First-principles data

Task: estimate the DFT-LDA result for In4BrClI2 (Cm) (at 0.5 GPa).
Answer: volume 30.3 Å³ per atom

Task: estimate the DFT (PBEsol) result for TaNb3Se8 (P2/m).
Answer: volume 21.3 Å³ per atom

Task: estimate the DFT (PBEsol) result for Co6LiP4 (P-6m2).
Answer: volume 10.8 Å³ per atom

Task: estimate the DFT (PBE) result for SnSi3S8 (C2).
Answer: volume 24.9 Å³ per atom

Q: What does DFT-LDA give for WHfN2 (P-6m2)?
A: The volume is 10.6 Å³ per atom.

Task: estimate the MACE-MPA-0 (machine-learned potential) result for HfTiSi2 (Pmc21).
Answer: volume 16.0 Å³ per atom

Task: estimate the PET-OMat-S (machine-learned potential) result for NiPtGe2 (Pmc21) (-0.8% biaxial strain in the (001) plane).
Answer: volume 15.1 Å³ per atom

Q: What does DFT (PBEsol) give for PbMoO2S (P4/mmm)?
A: The volume is 15.3 Å³ per atom.

In experiments on InP (F-43m), the volume is 25.03 Å³/atom (diffraction).
Q: What does DFT-LDA give for InP (P63/mmc)?
A: The volume is 20.3 Å³ per atom.

Experiment gives unstrained Se (P3221) a volume of 27.10 Å³/atom (diffraction).
Task: estimate the PBE+D3(BJ) result for Se (P3121) (+1.5% biaxial strain in the (0001) plane).
Answer: volume 25.0 Å³ per atom

Task: estimate the PET-OMat-S (machine-learned potential) result for Al2Sc2Y3N7 (R3m) (-1% biaxial strain in the (0001) plane).
Answer: volume 11.8 Å³ per atom

Task: estimate the rev-vdW-DF2 result for Zr4S2SeTe5 (Pm).
Answer: volume 28.1 Å³ per atom

Task: estimate the PET-MAD-S 1.6 (machine-learned potential) result for GeSi3O8 (Cmmm).
Answer: volume 8.2 Å³ per atom

Q: What does PET-OMat-S (machine-learned potential) give for Sb2TiAlO6 (Pmm2) (at 5 GPa)?
A: The volume is 12.0 Å³ per atom.

Q: What does DFT (PBEsol) give for CoP4 (Immm)?
A: The volume is 14.5 Å³ per atom.

Task: estimate the PET-OMAD-S (machine-learned potential) result for SnZnPd2La2 (Pc) (-1.2% biaxial strain in the (100) plane).
Answer: volume 22.8 Å³ per atom